We ran DFT-LDA on Bi₂HgPb [P4/mmm] and found that its E_f is 0.07 eV/atom.
We ran RPBE on bismuth ferrite [R3c] (remark: not the ground state) and found that its density of states within about 0.2 eV of the Fermi energy is 0.554 states/eV per atom, its spin polarization ratio near the Fermi energy is -55.31 % and its largest atomic spin magnetic moment is 3.299 Bohr magnetons. In experiments on BiFeO3 (R3c), the ordered moment is 3.8 μB (for Fe, approximate).
We ran DFT (PBE) on HfO₈Ti₂W [P4̄m2] and found that its largest atomic spin magnetic moment is 0.567 Bohr magnetons.
We ran PBE+U on Br₃Gd₂N [P1̄] and found that its mean atomic volume is 29.1 Å³ per atom. When it is measured, the volume is 26.43 Å³/atom (diffraction).
We ran DFT (PBE) on paraelectric lithium tantalate (remark: doubtful: it includes the strain energy of another functional's geometry) and found that its E_f is -2.79 eV/atom. Experimentally, LiTaO3 (rhombohedral, R3c) has a formation enthalpy of -1416 kJ/mol (powder, 298 K, oxide melt solution calorimetry with thermochemical cycle).
When KBiZr2O6 [C2/m] (+0.75% biaxial strain in the (010) plane) is calculated with DFT (PBE), the length of lattice vector a is 11.98 Å, the b lattice parameter is 5.764 Å, the unit cell dimension c is 5.985 Å, the volumetric mass density is 4.625 g/cm³, the nearest-neighbor distance averaged over all atoms is 2.117 Å and the d_min(O–first shell) is 1.911 Å.
We ran HSE06 hybrid DFT on HINi [P6₃/mmc] and found that its calculated bandgap energy is 0.00 eV.
When L11 NiCu [R-3m] is calculated with PET-OMat-S (machine-learned potential), the mean atomic volume is 11.2 Å³ per atom.
When Al₄NiPt₃ [R3] (-0.5% (0001) biaxial strain) is calculated with DFT (PBEsol), the density of states within about 0.2 eV of the Fermi energy is 0.187 states/eV per atom, the energy relative to the unstrained structure is 0.690 meV atom⁻¹ and the half-trace of the in-plane stress tensor (compression negative) is -1.645 GPa.
When Sm2Co5B2C2 [Pbam] is calculated with DFT (PBE), the E_f is 0.01 eV/atom.
We ran DFT (PBEsol) on cubic calcium ruthenium trioxide [Pm3̄m] (under 2.5 GPa pressure) and found that its density of states within about 0.2 eV of the Fermi energy is 0.584 states/eV per atom, its spin polarization ratio near the Fermi energy is 10.80 % and its largest atomic spin magnetic moment is 0.691 Bohr magnetons.
We ran DFT-LDA on titanium carbide [Fm3̄m] (cell parameters taken from TiN) and found that its density of states within about 0.2 eV of the Fermi energy is 0.142 states/eV per atom, its Voigt–Reuss–Hill shear modulus is 230.2 GPa, its VRH-averaged elastic modulus E is 569.3 GPa, its elastic stiffness constant C11 is 760.8 GPa, its elastic stiffness constant C12 is 159.2 GPa and its elastic stiffness constant C44 is 192.3 GPa. Measurements on unstrained TiC (Fm-3m) find a Young's modulus of 450 GPa, a C11 of 513 GPa (single crystal, 298 K), a C12 of 110 GPa (single crystal) and a C44 of 178 GPa (single crystal, 298 K). Measurements on unstrained TiC (cubic, Fm-3m) find a shear modulus of 182 GPa (polycrystal, 293 K, isotropic average from single-crystal data).